1. monoclinic Ag3SnP7 (No. 11): DD-r2SCANH with spin-orbit coupling E_g^dir − E_g (DD-r2SCANH) 0.12 eV
2. rhombohedral Rh3Zn4 (No. 148): isotropic Eliashberg theory in r2SCAN T_c (iso. Eliashberg, r2SCAN, incl. any SOC correction) 0.0 K
3. Ag2InAlSe4 (I-4): derived from AMSET without the carriers' screening of phonons (r2SCAN's bands fitted to HSE06's, with spin-orbit coupling), and from the phonons' Boltzmann equation (r2SCAN) figure of merit zT at 900 K and optimal hole doping, with κ_l scaled from its 300 K value 1.727
4. C40 TiSi2: r²SCAN bulk modulus K 151 GPa [expt.: TiSi2 (Fddd): bulk modulus 148.9 GPa (single crystal, Hill average of Nakamura's measured elastic constants)]
5. wurtzite-derived BeSiN2: MPB, on r2SCAN with the gap of HSE06 smallest centre-to-centre separation of a waveguide pair at λ = 532 nm 918 nm
6. Dion–Jacobson layered perovskite RbCa2Nb3O10: r2SCAN with the gap of HSE06, with independent particles largest principal value of the long-wavelength refractive index n_∞ 2.05, single-oscillator energy E_0 8.6 eV
7. (111)-oriented tetragonal ZrRhCu surface (No. 129): r²SCAN surface formation energy 1.79 J m⁻²
8. rhombohedral Ba3NiO4 (No. 161): HSE calculated E_g 3.58 eV
9. tetragonal ordered Zr0.8Ti0.2N (No. 87): r²SCAN shear modulus of elasticity 158 GPa, Young's modulus 395 GPa
10. orthorhombic BaY2ZnO5 (No. 62), without spin polarization: r2SCAN+U V/N 13.8 Å³/atom [expt.: BaY2ZnO5 (Pnma): volume 13.81 Å³/atom (diffraction)]
11. orthorhombic Y2Ni2Al (No. 71): r²SCAN ΔH_f -0.52 eV/atom
12. orthorhombic SrCeO3 (No. 62): r²SCAN (remark: without LO-TO splitting) highest Γ-point phonon frequency 657 cm⁻¹